FeCo$_{2}$PdN (P4/mmm) (+3.38% shear, axes [110] and [001]) was studied in HSE06, where its computed E$_{gap}$ equals 0.00 eV.
Mg$_{3}$ZnO$_{4}$ (Pm-3m) was studied in N12-SX, where its computed E$_{gap}$ equals 4.19 eV.
SiGe (P-6m2) (pressure: 3 GPa) was studied in r2SCAN, where its computed E$_{gap}$ equals 0.55 eV. In experiments on Si0.5Ge0.5 (alloy, amorphous), the optical gap is 1.45 eV (film, hydrogenated a-Si,Ge:H, about 50 at.% Ge, glow discharge, Tauc plot).
Within evGW0@r2SCAN, cristobalite-type BAsO4 (I-4) (-2.4% biaxial strain in the (110) plane) is found to have a computed E$_{gap}$ of 8.37 eV.
Within DD-r2SCANH, IrBiSe (P2$_{1}$3) is found to have a computed E$_{gap}$ of 1.03 eV.
Ca3MnC4 (C2/m) was studied in r2SCAN, where its computed E$_{gap}$ equals 0.00 eV.
Within HISS, Sc2HfN3 (P-3m1) is found to have a computed E$_{gap}$ of 0.00 eV.
CGe$_{2}$Si$_{5}$ (P3m1) (+2.25% shear, axes [11-20] and [1-100]) was studied in PBEsol, where its computed E$_{gap}$ equals 0.00 eV.
CuSiBiS (R3m) was studied in HISS, where its computed E$_{gap}$ equals 0.99 eV.
Within r2SCAN+rVV10, Cs$_{2}$MnCl$_{5}$Br (I4mm) is found to have a computed E$_{gap}$ of 1.04 eV.
B$_{3}$GaAs$_{4}$ (P3m1) (at the lattice parameters of B$_{3}$GaP$_{4}$) was studied in HSE06, where its computed E$_{gap}$ equals 0.00 eV.
MgLaAgSiGe (C222$_{1}$) was studied in r2SCAN, where its computed E$_{gap}$ equals 0.00 eV.
SrO (P6$_{3}$/mmc) was studied in DD-r2SCANH, where its computed E$_{gap}$ equals 5.78 eV. In experiments on SrO (phase not stated), the band gap is 5.7 eV (indirect, approximate).
kotulskite (PdTe) was studied in v2-sregTM, where its computed E$_{gap}$ equals 0.00 eV. Experimentally, it has a band gap of 0 eV (NiAs type, a metal, no gap).
Within LDA, Sn5Si7 (Cm) (at 1.5 GPa) is found to have a computed E$_{gap}$ of 0.00 eV.
Y$_{3}$ScHf$_{4}$Ag$_{4}$ (Cm) was studied in HSEsol, where its computed E$_{gap}$ equals 0.00 eV.
Within HSE06, K$_{2}$Ca$_{2}$BiAs (P4mm) (+1.5% biaxial strain parallel to (001), zero out-of-plane strain) is found to have a computed E$_{gap}$ of 1.56 eV.
Within rev-vdW-DF2, PdNi$_{2}$Al$_{3}$ (P4/mmm) is found to have a computed E$_{gap}$ of 0.00 eV.
CdPb$_{2}$S$_{3}$ (Immm) ((001) biaxial strain, ε = +1.6%) was studied in HSE06, where its computed E$_{gap}$ equals 1.16 eV.
Ca$_{3}$WO$_{6}$ (C2/m) was studied in GW (G₀W₀@PBE), where its computed E$_{gap}$ equals 4.86 eV. Experimentally, Ca3WO6 (P21/c) has a band gap of 3.6 eV (powder, diffuse reflectance).
MgCu2SiS4 (I-42m) (+1.5% biaxial strain in the (001) plane) was studied in LDA, where its computed E$_{gap}$ equals 1.67 eV. When unstrained MgCu2SiS4 (orthorhombic, Pmn21) is measured, the band gap is 3.2 eV.
Rb$_{2}$Zn$_{2}$AsSb (P-6m2) (at the lattice parameters of K$_{2}$Zn$_{2}$AsSb) was studied in WC, where its computed E$_{gap}$ equals 0.00 eV.
Within WC, MnFeNiGa (F-43m) (pressure: 10 GPa) is found to have a computed E$_{gap}$ of 0.00 eV.
Na$_{2}$AgP (Cmcm) was studied in GW (G₀W₀@r2SCAN), where its computed E$_{gap}$ equals 1.15 eV.